{"formula": "N2S3O", "sg": "P212121", "xc": "r2SCAN+rVV10", "G-modulus [GPa]": 5, "E [GPa]": 14}
{"formula": "zirconium cobalt silicide (ZrCo2Si2)", "sg": "I4/mmm", "xc": "GGA-PBEsol", "G-modulus [GPa]": 119, "E [GPa]": 299}
{"formula": "FeBrCl2", "sg": "C2/c", "xc": "r2SCAN+U+rVV10", "G-modulus [GPa]": 7, "E [GPa]": 17}
{"formula": "manganese distannide", "sg": "I4/mcm", "xc": "r²SCAN", "G-modulus [GPa]": 41, "E [GPa]": 99}
{"formula": "TmOF", "sg": "P21/c", "xc": "r²SCAN", "G-modulus [GPa]": 65, "E [GPa]": 169}
{"formula": "GaSrAsO", "sg": "P63mc", "xc": "r²SCAN", "G-modulus [GPa]": 38, "E [GPa]": 96}
{"formula": "Sc2SeS", "sg": "P4/mmm", "xc": "r²SCAN", "G-modulus [GPa]": 52, "E [GPa]": 132}
{"formula": "LaZrIr intermetallic", "sg": "P4/nmm", "xc": "r²SCAN", "G-modulus [GPa]": 20, "E [GPa]": 57}
{"formula": "Hf2Ga intermetallic", "sg": "I4/mcm", "xc": "r²SCAN", "G-modulus [GPa]": 71, "E [GPa]": 179}
{"formula": "barium strontium uranium nitride (BaSr2UN4)", "sg": "Fmm2", "xc": "r²SCAN", "G-modulus [GPa]": 37, "E [GPa]": 96}
{"formula": "BeAl2O4", "sg": "Pnma", "measured": "shear modulus 160 GPa (single crystal, aggregate average of measured single-crystal elastic constants), Young's modulus 446 GPa", "xc": "r2SCAN+rVV10", "G-modulus [GPa]": 165, "E [GPa]": 403}
{"formula": "beryllium gallium oxide (BeGa2O4)", "sg": "P21/m", "xc": "r²SCAN", "G-modulus [GPa]": 53, "E [GPa]": 144}
{"formula": "Li4PbMnO6", "sg": "C2", "xc": "r2SCAN+U", "G-modulus [GPa]": 48, "E [GPa]": 123}
{"formula": "Ba2ThZrO6", "sg": "C2/m", "xc": "r²SCAN", "G-modulus [GPa]": 55, "E [GPa]": 146}
{"formula": "hafnium niobium carbide (HfNbC2)", "sg": "I41/amd", "xc": "r²SCAN", "G-modulus [GPa]": 210, "E [GPa]": 504}
{"formula": "TiTeS", "sg": "P3m1", "xc": "r2SCAN+D4", "G-modulus [GPa]": 20, "E [GPa]": 49}
{"formula": "erbium tungsten carbide (ErWC2)", "sg": "Pnma", "xc": "r²SCAN", "G-modulus [GPa]": 129, "E [GPa]": 324}
{"formula": "CrAl3 intermetallic", "sg": "Pm-3m", "xc": "r²SCAN", "G-modulus [GPa]": 78, "E [GPa]": 188}
{"formula": "scandium titanium nitride (ScTi3N4)", "sg": "R-3m", "xc": "r²SCAN", "G-modulus [GPa]": 196, "E [GPa]": 475}
{"formula": "Sc3CoGa5 intermetallic", "sg": "Amm2", "xc": "r²SCAN", "G-modulus [GPa]": 64, "E [GPa]": 157}
{"formula": "vanadium germanide (V5Ge3)", "sg": "I4/mcm", "xc": "r²SCAN", "G-modulus [GPa]": 113, "E [GPa]": 268}
{"formula": "TiW3", "sg": "Immm", "xc": "r²SCAN", "G-modulus [GPa]": 94, "E [GPa]": 251}
{"formula": "Mn4RhS8", "sg": "R3m", "xc": "r²SCAN", "G-modulus [GPa]": 27, "E [GPa]": 72}
{"formula": "Ti4CO5", "sg": "C2/m", "xc": "GGA-PBEsol", "G-modulus [GPa]": 85, "E [GPa]": 213}